Simulation summary

## FeZn in P4/mmm
DFT-r2SCAN results
volume per atom: 13 A^3/atom

## MgCu$_{4}$Sn in No. 216
DFT-r2SCAN results
volume per atom: 14 A^3/atom

## Cu(NH$_{3}$)Cl in No. 199
r2SCAN+rVV10 results
volume per atom: 12 A^3/atom
lab value: volume = 12.41 Å³/atom (146 K, diffraction)

## LaRhO$_{3}$ in No. 62, spin-unpolarized
DFT-r2SCAN results
volume per atom: 13 A^3/atom
lab value: LaRhO3 (Pnma): volume = 12.43 Å³/atom (294 K, diffraction)

## Ra2La2O5 in Cmce
DFT-HSE06 results
volume per atom: 18 A^3/atom

## Li2HgGeO4 in No. 121
DFT-HSE06 results
volume per atom: 12 A^3/atom

## TaCuSi in No. 62
DFT-r2SCAN results
volume per atom: 14 A^3/atom

## CrZrO$_{4}$ in No. 141
r2SCAN+U results
volume per atom: 10 A^3/atom

## Fe$_{5}$B$_{2}$ in No. 15
vdW-DF-cx results
volume per atom: 9 A^3/atom

## V$_{5}$GaC$_{2}$ in No. 194
r2SCAN+rVV10 results
volume per atom: 12 A^3/atom

## LaSbS$_{3}$ in No. 14
r2SCAN+rVV10 results
volume per atom: 26 A^3/atom

## CuGaGeTe$_{4}$ in No. 82
r2SCAN+rVV10 results
volume per atom: 29 A^3/atom

## La2ZnMnO6 in R-3
DFT-r2SCAN results
volume per atom: 12 A^3/atom

## Ba$_{4}$AlNbO$_{8}$ in No. 65
DFT-HSE06 results
volume per atom: 15 A^3/atom

## Zn$_{2}$InSbO$_{6}$ in No. 146
DFT-r2SCAN results
volume per atom: 11 A^3/atom

## Cs$_{4}$P$_{2}$Se$_{9}$ in No. 15
r2SCAN+rVV10 results
volume per atom: 35 A^3/atom

## RbNa3Ag8 in R3m
DFT-r2SCAN results
volume per atom: 22 A^3/atom

## chalcopyrite AgAlS$_{2}$ in No. 122
r2SCAN+rVV10 results
volume per atom: 21 A^3/atom
lab value: volume = 20.80 Å³/atom (diffraction)

## Ag$_{2}$ZnSiO$_{4}$ in No. 7
DFT-r2SCAN results
volume per atom: 13 A^3/atom
lab value: volume = 12.98 Å³/atom (diffraction)

## Rb$_{2}$U$_{3}$O$_{8}$(TeO$_{3}$)$_{2}$ in No. 2
r2SCAN+rVV10 results
volume per atom: 17 A^3/atom
lab value: volume = 17.52 Å³/atom (diffraction)

## Mg$_{2}$VRh$_{5}$B$_{2}$ in No. 127
DFT-r2SCAN results
volume per atom: 13 A^3/atom

## Na$_{3}$HgF$_{7}$ in No. 1
DFT-r2SCAN results
volume per atom: 17 A^3/atom

## ordered Ga$_{0.5}$Al$_{0.5}$Te in No. 187
DFT-HSE06 results
volume per atom: 34 A^3/atom

## V7O13 in P-1
r2SCAN+U results
volume per atom: 10 A^3/atom
lab value: volume = 9.93 Å³/atom (diffraction)

## Ho$_{2}$Ir$_{2}$Si in No. 71
DFT-r2SCAN results
volume per atom: 19 A^3/atom

## AgCoF5 in C2/c
r2SCAN+U results
volume per atom: 14 A^3/atom
lab value: volume = 13.41 Å³/atom (293 K, diffraction)

## Pa$_{2}$Os$_{6}$B in No. 225
DFT-r2SCAN results
volume per atom: 16 A^3/atom

## CaLu$_{2}$O$_{4}$ in No. 62
DFT-r2SCAN results
volume per atom: 13 A^3/atom
lab value: volume = 13.29 Å³/atom (diffraction)

## Cs$_{2}$CuNbTe$_{4}$ in No. 70
r2SCAN+rVV10 results
volume per atom: 39 A^3/atom

## Ba$_{3}$Lu$_{2}$O$_{6}$ in No. 64
DFT-HSE06 results
volume per atom: 18 A^3/atom

## orthorhombic Ni$_{2}$Ge
DFT-r2SCAN results
volume per atom: 12 A^3/atom

## Ga$_{2}$GeO$_{5}$ in No. 58
r2SCAN+rVV10 results
volume per atom: 12 A^3/atom